B3As2P in Cc / HSE06+D3 / calculated Eg^dir: 2.56 eV / calculated band gap including spin-orbit coupling: 1.75 eV / mass density: 4.72 g cm⁻³ / decomposition energy (negative if stable): 4 meV per atom
W4Ir4In3Ga(100) in P-43m / PBEsol / surface formation energy: 2.28 J m⁻²
TiO2 in I4/mmm / HSE06 / calculated bandgap: 4.38 eV; vs expt.: TiO2 (phase not stated): band gap 3.2 eV (bulk)
NaBa2BiTe in P4/nmm / r²SCAN+rVV10 / mass density: 5.35 g cm⁻³ / decomposition energy (negative if stable): 34 meV per atom / energy of cohesion: 3.52 eV atom⁻¹
Ag2WO4 in Fd-3m / PBEsol / mass density: 7.73 g cm⁻³ / decomposition energy (negative if stable): 87 meV per atom; vs expt.: Ag2WO4 (high-temperature, Pnn2): density 7.88 g/cm³
NaSr5Ni6Ir2Zn2Si2 in P-3m1 / r²SCAN+rVV10 / mass density: 5.67 g cm⁻³ / decomposition energy (negative if stable): 51 meV per atom / energy of cohesion: 4.10 eV atom⁻¹ / density of states at the Fermi level: 0.57 per eV per atom
Cu12Ga5Al7S24 in P1, gap: HSE06, wavelength: 589, thickness: 500 / r²SCAN with independent particles and HSE06's gap, at 589 nm / real part of the refractive index at 589 nm (provided the direct gap exceeds the photon energy): 2.58 / birefringence at 589 nm (if below the direct band gap): 0.042
InGa4As5 in P21, (100) surface / r²SCAN+rVV10 / surface formation energy: 0.74 J m⁻²
AgAuSe in C2/m / r2SCAN / bulk modulus: 39 GPa
LiHf2TaN4 in P4/mmm / r2SCAN / formation energy from the elements: -1.61 eV atom⁻¹
2H-WTe2 / r²SCAN+rVV10 / atomic volume: 25.8 Å3/atom
vaterite-type GdBO3 in C2/c / r2SCAN / atomic volume: 11.3 Å3/atom; vs expt.: volume 11.34 Å³/atom (293 K, diffraction)
GdGaTiO5 in Pbam, ion: O, by: vacancy, directions: 1 / a search for hops corrected in HSE06 (with a learned potential, which alone relaxed some or all structures) (remark: here with no correction for the supercell's size) / O vacancy migration barrier along the lowest-energy path (HSE06): 1.86 eV
ScNi(110) in Pm-3m, nonmagnetic calculation / r2SCAN / work function φ: 3.58 eV
PbZn16Sn7O32 in C2/m / r²SCANh / magnetic moment per atom: 0.00 Bohr magnetons per atom
KGdAc2O4I2 in P4/mmm / r²SCAN+rVV10 (remark: the magnetic order is undecided) / magnetic moment per atom: 0.70 Bohr magnetons per atom